{"compound": "PtNiSi2", "space_group": "Pmc21", "system": "+3.6% uniaxial strain along [010], other dimensions held", "method": "GGA-PBEsol", "density of states within about 0.2 eV of the Fermi level [states/eV per atom]": 0.289, "energy relative to the unstrained cell [meV/atom]": 14.02, "uniaxial stress, positive in tension [GPa]": 8.798}
{"compound": "Sc3SnC", "space_group": "Pm-3m", "method": "GGA-PBEsol", "density of states within about 0.2 eV of the Fermi level [states/eV per atom]": 0.486, "shear modulus (Hill average) [GPa]": 87.56, "Young's modulus (Hill average) [GPa]": 207.3, "elastic constant C11 [GPa]": 242.3, "elastic constant C12 [GPa]": 42.75, "elastic constant C44 [GPa]": 80.25}
{"compound": "ordered In0.5Ga0.5Se", "space_group": "#160", "system": "+3% uniaxial strain along [1-100]", "method": "DFT-LDA", "remark": "without LO-TO splitting", "top optical phonon [cm-1]": 266}
{"compound": "Na3SbTe4", "space_group": "#221", "method": "GGA-PBEsol", "elastic constant C11 [GPa]": 89.28, "elastic constant C12 [GPa]": 5.29, "elastic constant C44 [GPa]": -5.84}
{"compound": "CaPbTi2O6", "space_group": "#25", "method": "r²SCAN", "calculated band gap [eV]": 2.78}
{"compound": "LiAsSe2", "space_group": "#166", "method": "PET-OMat-S (machine-learned potential)", "lowest optical phonon at the zone centre (negative if imaginary) [cm⁻¹]": -41.19}
{"compound": "TaO2F", "space_group": "#131", "system": "-0.8% biaxial strain in the (100) plane", "method": "GGA-PBEsol", "energy relative to the unstrained cell [meV/atom]": 3.945, "mean in-plane stress, positive in tension [GPa]": -4.855}
{"compound": "BaCaTiNbO6", "space_group": "#99", "system": "at 10 GPa", "method": "LAK", "density of states at the Fermi level [states/eV per atom]": 0.206}
{"compound": "Zn2SeTe", "space_group": "Pm", "system": "-2.25% biaxial strain in the (001) plane", "method": "GGA-PBE", "mean electron mass [m_e]": 0.10}
{"compound": "CoNiGe", "space_group": "#156", "method": "GGA-PBE", "resistivity times mean free path, ρλ (mean over directions) [10⁻¹⁶ Ω m²]": 11.40, "resistivity times mean free path, ρλ (in the basal plane) [10⁻¹⁶ Ω m²]": 9.685, "resistivity times mean free path, ρλ (along c) [10⁻¹⁶ Ω m²]": 17.64}
{"compound": "GeSiO4", "space_group": "C2", "system": "-3.6% biaxial strain in the (001) plane", "method": "GGA-PBE", "energy relative to the unstrained cell [meV/atom]": 9.436, "mean in-plane stress, positive in tension [GPa]": -2.724}
{"compound": "Mo3Si3C5", "space_group": "Cm", "method": "PET-OMat-S (machine-learned potential)", "bulk modulus [GPa]": 200}
{"compound": "NaYMn3O8", "space_group": "#156", "method": "PBE+U", "energy of formation [eV/atom]": -2.19}
{"compound": "InGaAl2O6", "space_group": "R3", "system": "-2.4% biaxial strain in the (10-10) plane", "method": "GGA-PBEsol", "lattice constant c [Å]": 13.23, "density [g/cm³]": 5.837, "mean distance to the nearest neighbour [Å]": 1.888, "shortest distance from Ga to its first shell of neighbours [Å]": 1.897, "longest distance from Ga to its first shell of neighbours [Å]": 2.143, "strain normal to the (10-10) plane [%]": 1.902}
{"compound": "InTe", "space_group": "#194", "system": "-1.2% biaxial strain in the (0001) plane", "method": "PBEsol+D3(BJ)", "remark": "doubtful: the k-points may have missed a band edge, or a crossing of bands", "calculated band gap [eV]": 0.16, "observed": "InTe (P63/mmc): band gap = 2.1 eV (film, 1 layer, scanning tunnelling spectroscopy)"}
{"compound": "ordered Ga0.75Al0.25As", "space_group": "#115", "system": "+2% biaxial strain in the (001) plane, other dimensions held", "method": "PET-OMat-S (machine-learned potential)", "lowest optical phonon at the zone centre (negative if imaginary) [cm⁻¹]": 66.17}